Calculated properties

Formula & Space group & System & Method & Remark & Result & experiment \\
\hline
Rb$_{5}$NaC$_{2}$O$_{6}$F$_{2}$ & Pm & - & LDA & doubtful & hole eff. mass (directional harmonic avg.) 4.913 m₀ & - \\
La$_{2}$InCuSi$_{2}$ & P$\bar{6}$m2 & - & MACE-MPA-0 (machine-learned potential) & - & lowest optical phonon frequency at Γ (imaginary shown as negative) -98.77 1/cm & - \\
InAl$_{2}$NP$_{2}$ & I$\bar{4}$m2 & - & r2SCAN & - & lattice constant a 3.731 Å; unit-cell edge length c 15.32 Å; ρ$_{calc}$ 3.811 g/cc; mean distance to the closest neighbouring atom 2.205 Å; shortest P–X distance (X in the first shell) 2.320 Å; longest center-to-vertex distance in the P coordination polyhedron 2.479 Å & - \\
HfPdNi & I4mm & - & PET-OMat-S (machine-learned potential) & without LO-TO splitting & ω$_{max}$(Γ) 188 1/cm & - \\
RbCaIrH$_{6}$ & F$\bar{4}$3m & - & PBEsol & - & average volume per atom 12.5 Å3/atom & - \\
Nb & Im-3m & - & vdW-DF-cx & - & average volume per atom 17.6 Å3/atom & volume 18.56 Å³/atom (diffraction) \\
SrSc$_{3}$Zn$_{2}$ & P4/mmm & - & PET-OMAD-S (machine-learned potential) & - & bulk elastic modulus 45 GPa & - \\
ordered Mg$_{0.25}$Zn$_{0.75}$O & P$\bar{4}$3m & uniaxial [001] strain of -1.5% & r2SCAN & - & strain-induced change in total energy 0.500 meV atom⁻¹; axial stress under uniaxial loading (tensile positive) -0.785 GPa & - \\
Na$_{2}$CaCl$_{4}$ & Cmmm & - & r2SCAN & - & hole eff. mass (directional harmonic avg.) 2.195 m₀ & - \\
Na$_{5}$CuO$_{2}$Te & P4/mmm & - & QSGW & - & calculated band gap E$_{g}$ 4.06 eV & - \\
Ta$_{3}$VN$_{2}$ & P3m1 & - & r2SCAN & - & average volume per atom 12.7 Å3/atom & - \\
LiZrSe$_{2}$ & P$\bar{3}$m1 & uniaxial [0001] strain of +0.75% & WC & - & DOS near E$_{F}$ (about ±0.2 eV) 0.417 states/eV per atom; mean Fermi speed 5.054 10⁵ m/s & - \\
Al$_{2}$WO$_{6}$ & P$\bar{3}$1m & (0001)-plane biaxial strain: -1.2% & HSE06 & - & calculated band gap E$_{g}$ 3.93 eV & - \\
Mg2YSi2 & P4/mmm & - & PBEsol & - & average volume per atom 19.7 Å3/atom & - \\
Cs2KLa3Se6 & C2/m & - & PBEsol & - & calculated band gap E$_{g}$ 2.13 eV & - \\
Ta6Cr2MoCo3 & Immm & - & SevenNet-l3i5 (machine-learned potential) & without LO-TO splitting & ω$_{max}$(Γ) 221 1/cm & - \\